crystal  symmetry  case  theory  remark  result  observed
ordered In<sub>0.5</sub>Ga<sub>0.5</sub>P  Cmmm  superlattice with 3/3 periodicity  HSE06  -  harmonic average of the effective mass of holes over crystal directions 0.299 m_0  -
zirconium germanate  I4<sub>1</sub>/amd  -  HSE06  -  calculated electronic band gap 6.40 eV  -
NbO<sub>4</sub>Ru  Cmmm  superlattice with 1/1 periodicity  PBEsol  -  average volume per atom 11.0 Å3/atom  -
AsPRb<sub>2</sub>Zn<sub>2</sub>  P-6m2  superlattice with 1/1 periodicity  optB88-vdW  -  shear sound speed (polycrystalline) 2.427 km/s; elastic-constant Debye temperature T<sub>D</sub> 263.4 K  -
Mo<sub>3</sub>Sn<sub>2</sub>V<sub>3</sub>  R32  superlattice with 1/1 periodicity  PET-MAD-S 1.6 (machine-learned potential)  -  bulk modulus K 177 GPa  -
BiEr<sub>2</sub>Se  R-3m  -  r²SCAN  doubtful: the cells may be in different spin or electronic states, so their differences needn't come from the stated change  formation energy from the elements -1.70 eV per atom  -
FeRu<sub>2</sub>Sc<sub>3</sub>  Cmmm  -  HISS  -  net magnetization 0.33 μB/atom  -
germanium phosphide  -  isolated sheet, 2L, parallel, top-layer P over bottom-layer Ge  HLE17  -  ionisation energy 6.60 eV  -
MgSb<sub>2</sub>Si  I-42d  -  HSE06  -  calculated electronic band gap 1.48 eV  -
XA-type CoFe<sub>2</sub>Si  -  -  OFR2  -  electronic density of states near the Fermi level (within about 0.4 eV) 0.458 states/eV per atom; spin polarization near the Fermi level 30.66 %; highest spin magnetic moment among all atomic sites 2.653 μ_B  -
ORb  Cmce  -  rSCAN  -  median optical transition energy 10.41 eV  -
AuC<sub>4</sub>CuRb<sub>2</sub>  P4/mmm  superlattice with 3/3 periodicity  r²SCAN  -  median optical transition energy 4.895 eV  -
In2O  -  sheet, two layers, turned 180°, In over a deeper In  LDA  -  electron work function 4.48 eV  -
GeS<sub>4</sub>Sc<sub>6</sub>Si  Pmmm  superlattice with 1/1 periodicity  LDA  -  calculated electronic band gap 0.00 eV  -
ordered Sn<sub>0.5</sub>Ge<sub>0.5</sub>Se<sub>2</sub>  P222<sub>1</sub>  superlattice with 2/2 periodicity  evGW@r2SCAN  -  median optical transition energy 6.101 eV  -
BaCaSTe  P2<sub>1</sub>/m  -  sX-LDA  -  calculated electronic band gap 1.76 eV  -
Ag<sub>2</sub>Cu<sub>2</sub>GaInSc<sub>2</sub>  P-4m2  superlattice with 1/1 periodicity  HSE12  -  electronic density of states near the Fermi level (within about 0.4 eV) 0.259 states/eV per atom; G<sub>Hill</sub> 35.53 GPa; Hill Young's modulus E<sub>H</sub> 95.17 GPa; Poisson's ratio (Voigt–Reuss–Hill average) 0.339; polycrystalline longitudinal elastic wave velocity v<sub>l</sub> 4.421 km/s; shear sound speed (polycrystalline) 2.180 km/s  -
Hg<sub>2</sub>InLiS<sub>2</sub>Se<sub>2</sub>  P-4  superlattice with 2/2 periodicity  PBEsol  -  harmonic average of the effective mass of holes over crystal directions 0.262 m_0  -
Hf<sub>2</sub>N<sub>2</sub>TiZr  Pm  superlattice with 1/1 periodicity  r²SCAN  -  density 9.673 g cm⁻³; average nearest-neighbor distance 2.189 Å; lattice parameter a 5.104 Å; b lattice parameter 3.190 Å; c-axis lattice parameter 5.525 Å; β (conventional cell) 90.03 degrees  -
ordered Mg<sub>0.5</sub>Cd<sub>0.5</sub>Te  P4/mmm  -  TM  -  calculated electronic band gap 0.00 eV  -
TaVIr2  P4/mmm  4 + 4 superlattice  SOGGA  -  formation energy from the elements -0.52 eV per atom  -
GePtSi  P4/nmm  superlattice with 1/1 periodicity  r²SCAN  -  average volume per atom 17.1 Å3/atom  -
tantalum disilicide  I4/mmm  -  rMS-RPBEl  -  formation energy from the elements -0.38 eV per atom  TaSi2 (C40, P6222): formation enthalpy = -27.7 kcal/mol (298 K)
ordered Mo<sub>1.5</sub>W<sub>1.5</sub>Si  R32  superlattice with 1/1 periodicity  r²SCAN  -  density 12.65 g cm⁻³; average nearest-neighbor distance 2.520 Å; lattice parameter a 6.928 Å; c-axis lattice parameter 8.484 Å; mean interatomic distance between molybdenum and its 14 nearest neighbouring atoms 2.847 Å; mean interatomic distance between tungsten and its 14 nearest neighbouring atoms 2.846 Å  -
beta-C<sub>2</sub>CuRb  -  -  PET-MAD-S 1.6 (machine-learned potential)  -  average volume per atom 24.9 Å3/atom  volume = 24.47 Å³/atom (diffraction)
Pd<sub>5</sub>Ta  C2/m  -  r²SCAN  -  electronic density of states near the Fermi level (within about 0.4 eV) 0.508 states/eV per atom  -
matlockite-type BaFI  P4/nmm  -  GLLB-SC  doubtful  harmonic average of the effective mass of holes over crystal directions 1.099 m_0  -
AgInSSe  Pc  superlattice with 2/2 periodicity  PBEsol  -  formation energy from the elements -0.33 eV per atom  -
CuAu-type copper indium sulfide  -  -  MS2  -  formation energy from the elements -0.48 eV per atom  CuInS2 (I-42d): formation enthalpy = -222 kJ/mol (give or take 0.034, from 902 to 1,110 K, by Knudsen-cell mass spectrometry)
Co<sub>2</sub>GeLi  Fm-3m  -  PBEsol  doubtful: the average over energy may be far from the value at the Fermi level itself, and can even change the other way  electronic density of states near the Fermi level (within about 0.4 eV) 0.852 states/eV per atom  -
gallium phosphide  P4<sub>2</sub>/mnm  -  HSE06  -  calculated electronic band gap 1.85 eV  GaP (sphalerite, F-43m): band gap = 2.24 eV (298 K)
TiMnV4Mo2  Pmmm  1 + 1 superlattice  mBEEF  -  electronic density of states near the Fermi level (within about 0.4 eV) 1.093 states/eV per atom  -